Crystal; Symmetry; Method; Result; experiment
orthorhombic Cs2Fe2P3O8F7; Aea2; HSE06; calculated lowest direct bandgap 4.21 eV; -
monoclinic Li2YNpS4; P2/m; HSE06; calculated lowest direct bandgap 1.87 eV; -
monoclinic RuHBrCl6; C2; HSE06; calculated lowest direct bandgap 1.62 eV; -
monoclinic Co(SCN)2 (cobalt thiocyanate); C2/m; r2SCAN+rVV10; calculated lowest direct bandgap 0.32 eV; band gap = 3.2 eV (powder, diffuse reflectance)
trigonal AgSb(PO4)2; P-3; HSE06; "calculated lowest direct bandgap 4.15 eV; calculated band gap with SOC 4.02 eV; calculated direct band gap with SOC 4.02 eV"; -
CuInSiTe4; I-4; HSE06; "calculated lowest direct bandgap 1.90 eV; calculated band gap with SOC 1.49 eV; calculated direct band gap with SOC 1.61 eV"; -
Ba3GeS5; Pnma; HSE06; "calculated lowest direct bandgap 3.27 eV; calculated band gap with SOC 3.16 eV"; band gap = 3.0 eV (orthorhombic, single crystal)
monoclinic RbBaTaO4; P21/m; r2SCAN+rVV10; "calculated lowest direct bandgap 4.19 eV; calculated band gap with SOC 4.18 eV"; -
monoclinic Rb3U2PuS6; C2/m; HSE06; calculated lowest direct bandgap 0.59 eV; -
C10H8O2; P21; HSE06; "calculated lowest direct bandgap 3.86 eV; calculated band gap with SOC 3.70 eV"; -
K6H2ICl3; C2/m; r2SCAN+rVV10; "calculated lowest direct bandgap 4.14 eV; calculated band gap with SOC 4.06 eV"; -
rhombohedral K7CaLu2B15O30; R32; HSE06; "calculated lowest direct bandgap 6.23 eV; calculated band gap with SOC 6.18 eV; calculated direct band gap with SOC 6.21 eV"; -